DFT results

| Crystal | Space group | System | Functional | Result | experiment |
|---|---|---|---|---|---|
| IrO2 | P42/mnm | neutral C interstitial, 24-atom cell, Ir-rich | DFT-PBE | formation energy 3.9 eV | - |
| silver(I) chloride | - | (001)-oriented slab, ~11 Å thick | DFT-PBEsol | ionization potential (IP) 5.4 eV | - |
| (11-20)-oriented rhombohedral iron palladium surface | R-3m | thickness t = 6.7 Å | DFT-PBEsol | γ_surf 2.1 J m⁻² | - |
| trigonal Hg8ZnS3Te6 | P31m | - | DFT-PBE | formation enthalpy -0.2 eV/atom | - |
| cubic In3SrNaP4 | P-43m | Hg-for-Na substitution (HgNa), substituted fraction x = 1/4 | DFT-PBE | lattice parameter along the a axis 6.374 angstrom; average distance from the dopant site to its 4 nearest neighbors 2.576 angstrom; ΔV_atom/V_atom 1.399 % | - |
| orthorhombic TiNiSi | Pnma | (001) surface, 13.9 Å film | DFT (r2SCAN) | work function Φ 3.9 eV | - |
| GeSb2Se2Te2 | - | isolated sheet | rVV10 | lattice parameter along the a axis 4.176 angstrom; geometric thickness (center to center of the outermost atoms) 11.01 angstrom | - |
| (010)-oriented monoclinic AgY2KO4 surface | C2/m | thickness t = 6.8 Å | DFT-PBE | ionization potential (IP) 4.0 eV | - |
| aluminum arsenide | - | - | TPSS | mean atomic volume 23 Å^3/atom | volume 22.67 Å³/atom (diffraction) |
| titanium(IV) sulfide | - | vanadium-for-Ti substitution in a sheet, substituted fraction x = 1/12 | DFT (LDA) | lattice parameter along the a axis 3.295 angstrom; geometric thickness (center to center of the outermost atoms) 2.869 angstrom; average distance from the dopant site to its 6 nearest neighbors 2.334 angstrom; relative variation of the area per atom -1.262 % | - |
| rock-salt CaSe | Fm-3m | - | DFT-PBEsol | mean atomic volume 25 Å^3/atom | - |
| R8 germanium | R-3 | substitutional Mn impurity (MnGe) (site 1 of 2), biaxial ε∥ = +2.4% on (0001), 6.25% Mn | DFT (LDA) | DOS near EF (about ±0.4 eV) 0.279 states/eV per atom; spin polarisation in the vicinity of the Fermi level 13.98 %; M_tot per cell 3.234 Bohr magnetons; highest spin moment of any atom 3.784 Bohr magnetons | - |
| (100)-oriented monoclinic aluminium niobate surface | C2/m | thickness t = 11.7 Å | DFT-PBE | ionization potential (IP) 7.6 eV | - |
| vacancy-ordered double perovskite cesium hexachlorotungstate(IV) | Fm-3m | (110) surface plane, thickness t = 14.3 Å | DFT (r2SCAN) | γ_surf 0.1 J m⁻² | - |
| (010)-oriented monoclinic Al4As3Sb surface | Cm | thickness t = 6.2 Å | DFT (r2SCAN) | average nearest-neighbour interatomic distance 2.466 angstrom; separation of the film's two opposite outermost atomic planes 4.870 angstrom; minimum atomic pair distance r_min 2.411 angstrom | - |
| rhodium germanide | - | (100)-oriented slab, ~9 Å thick, outermost Ge replaced by Sb | DFT (r2SCAN) | work function Φ 4.5 eV | - |
| rhombohedral GeTiO3 | R-3 | - | DFT-PBEsol | density ρ 4.011 g cm⁻³; average nearest-neighbour interatomic distance 1.915 angstrom; lattice parameter along the a axis 4.980 angstrom; c-axis length 19.49 angstrom; average bond length from Ge to its 6 closest atoms 2.690 angstrom | - |
| 1T-VTe2 | P-3m1 | sheet, 1 layer | DFT (LDA) | net magnetization 0.1 Bohr magnetons per atom | - |
| trigonal CuSbPCl | P3m1 | isolated sheet, 4-layer stack | PBE+D3(BJ) | average nearest-neighbour interatomic distance 2.524 angstrom; geometric thickness (center to center of the outermost atoms) 24.88 angstrom; average layer-to-layer distance 6.932 angstrom | - |
| orthorhombic Zr3SiO8 | Cmmm | - | HSE06@PBE | calculated maximum bandgap in the neighbourhood of the Fermi energy 4.415 eV; calculated E_LUMO − E_HOMO 4.415 eV | - |
| orthorhombic PdPtSi2 | Pmn2_1 | - | PET-OMAD-S (machine-learned potential) | bulk modulus K 173 GPa | - |
| monoclinic B2NP | Cm | - | DFT-PBEsol | lattice parameter along the a axis 10.73 angstrom; b lattice parameter 2.874 angstrom; c-axis length 6.958 angstrom | - |
| rhombohedral AlGaSc2N4 | R3m | neutral N vacancy (VN) (next to 3 Al and 3 Ga), calculated in a cell of 32 atoms | DFT-PBE | average outward movement of the atoms coordinating the defect site 0.060 angstrom; maximum atomic displacement in the host lattice 0.206 angstrom | - |
| monoclinic zinc metastannate | C2/m | - | r²SCAN+SOC | calculated maximum bandgap in the neighbourhood of the Fermi energy 2.098 eV; calculated E_LUMO − E_HOMO 2.098 eV | ZnSnO3 (R-3): band gap 3.7 eV (powder, optical absorption) |